First-principles data

| formula | space group | case | method | remark | result | observed |
|---|---|---|---|---|---|---|
| tetragonal Sr2HgSn | #123 | P4/mmm ordering, 67% unlike pairs | PET-OMAD-S (machine-learned potential) | - | volume 31.1 Å³ per atom | - |
| KBiSTe | Cm | - | DFT-LDA | - | volume 30.6 Å³ per atom | - |
| hexagonal TiNiGe | #189 | biaxially strained by +1.6% in the (10-10) plane, cell otherwise fixed | r2SCAN meta-GGA | - | mean distance to the nearest neighbour 2.480 Å; shortest distance from Ni to its first shell of neighbours 2.386 Å; longest distance from Ni to its first shell of neighbours 3.005 Å | - |
| orthorhombic chromium(II) iodide (CrI2) | #36 | - | SevenNet-0+D3(BJ) (machine-learned potential) | doubtful: it relaxed to a cell whose proportions differ from the given one's by over 8% | volume 29.7 Å³ per atom | volume = 33.43 Å³/atom (diffraction) |